DFT (PBEsol) predicts that SnSiO3 (Cm) has a volume per atom of 13.4 Å³ per atom. r2SCAN+D3(BJ) predicts that Tl8TeS3Se4 (P3m1) has a volume per atom of 30.8 Å³ per atom. DFT (PBE) gives Ag2PbGeS4 (C2/m) a volume per atom of 20.3 Å³ per atom. RPBE gives TiNiAl2 (Fm-3m) (under 4.5 GPa) (remark: doubtful) a volume per atom of 14.0 Å³ per atom. DFT (PBEsol) gives MnFePtCo (P4mm) (uniaxially strained by -3% along [001]) a volume per atom of 12.6 Å³ per atom. DFT (PBE) gives CdCuO2 (P4/mmm) a volume per atom of 12.0 Å³ per atom. SevenNet-l3i5 (machine-learned potential) gives In2SbAlN4 (I-4) a volume per atom of 15.0 Å³ per atom. r2SCAN meta-GGA predicts that WMo3 (Cmmm) (uniaxially strained by -1.5% along [010]) has a volume per atom of 15.7 Å³ per atom. DFT (PBEsol) predicts that defect chalcopyrite cadmium indium telluride has a volume per atom of 34.5 Å³ per atom. Experiment gives it a volume of 34.10 Å³/atom (diffraction). MACE-MPA-0 (machine-learned potential) gives LaYGa2O6 (R32) (under 10 GPa) a volume per atom of 11.2 Å³ per atom. DFT (PBEsol) predicts that Au2ZnSnTe4 (I-42m) has a volume per atom of 30.9 Å³ per atom. PET-MAD-S 1.6 (machine-learned potential) predicts that aluminum tantalate (Cm) (Cm ordering, 50% unlike pairs) has a volume per atom of 12.7 Å³ per atom. Measurements on AlTaO4 (C2/m) find a volume of 11.73 Å³/atom (diffraction).